Calculated properties

DFT-PBEsol gives chalcopyrite ZnSnSb2(110) (4.4 Å film) a valence band maximum below the vacuum level of 4.81 eV.
PBE+D3(BJ) gives 2H-TaS2 an enthalpy of formation of -1.16 eV/atom. In experiments on it, the formation enthalpy is -1.223 eV/atom (powder, Kubaschewski's thermochemical tables).
CHGNet 0.3.0 (machine-learned potential) predicts that tetragonal NaC(110) (I41/acd) (9.5 Å film) has a γ_surf of 0.33 J/m2.
rVV10 gives rhombohedral Ti4PdPt3SnSi3 (R3m) an orientationally averaged effective hole mass (harmonic average) of 0.774 m₀.
DFT-PBEsol predicts that ThCr2Si2-type BaRh2As2(101) (11.5 Å film) has a density of states within about 0.2 eV of the Fermi energy of 0.527 states/eV per atom.
r²SCAN+D3(BJ) predicts that a neutral Sb vacancy in monoclinic AsSbS3 (C2/m) (30-atom cell) has an average outward displacement of the defect's nearest neighbors of 0.118 Å and a largest atomic shift in the host crystal of 0.809 Å.
DFT (LDA) gives monoclinic Ge2SiC3(010) (Cm) (4.8 Å film) (remark: doubtful: it includes the strain energy of another functional's geometry) a γ_surf of 1.49 J/m2.
DFT-PBEsol gives CrB-type ZrNi a density of states within about 0.2 eV of the Fermi energy of 0.704 states/eV per atom and an average v_F of 3.103 10⁵ m/s.